First-principles data

compound & space group & case & functional & theoretical bandgap energy [eV] & measured \\
\hline
BaHfBi$_2$O$_8$ & C2/m & - & HISS & 2.77 & - \\
Y$_3$CuAl$_5$ & P$\bar{6}$2m & - & GGA-PBEsol & 0.00 & - \\
hafnium silicate (HfSiO$_4$) & P6$_3$mc & at the lattice parameters of TiSiO$_4$ & r²SCAN & 5.45 & unstrained HfSiO4 (amorphous): band gap 6.0 eV \\
BaNb2O6 & C2/m & -1.6% uniaxial strain along [001] & r²SCAN & 3.89 & unstrained BaNb2O6 (C2221): band gap 3.77 eV (powder, diffuse reflectance) \\
Mg2Sn2P3As & C2 & +0.75% biaxial strain in the (001) plane & HSE & 1.85 & - \\
lead zirconate (PbZrO$_3$) & Imma & - & HSE & 3.16 & - \\
ZrAg$_5$Sb & P4/mmm & - & HSE & 0.00 & - \\
Ag$_2$SiS$_3$ & Cc & - & r²SCAN & 1.82 & - \\
Sr$_3$BiO & Pm$\bar{3}$m & - & HSE & 0.00 & - \\
RbRhF$_6$ & R$\bar{3}$m & - & SCAN+rVV10 & 0.33 & - \\
calcium metaniobate (CaNb$_2$O$_6$) & C2/m & (001) biaxial strain, ε = +0.5% & GGA-PBEsol & 3.65 & - \\
MgYIr$_2$Ga$_2$ & P$\bar{3}$m1 & +2% (0001) biaxial strain, out-of-plane dimension fixed & GGA-PBEsol & 0.00 & - \\
LaYRu$_2$Co$_2$B$_4$ & C222 & uniaxially strained by +1.5% along [100], zero transverse strain & DFT-LDA & 0.00 & - \\
IrRhCuSi & F$\bar{4}$3m & - & r2SCAN-L & 0.00 & - \\
In$_2$AlGaTe$_2$Se$_2$ & P1 & - & HSE & 1.04 & - \\
Ag3Cu & P63/mmc & - & SOGGA & 0.00 & - \\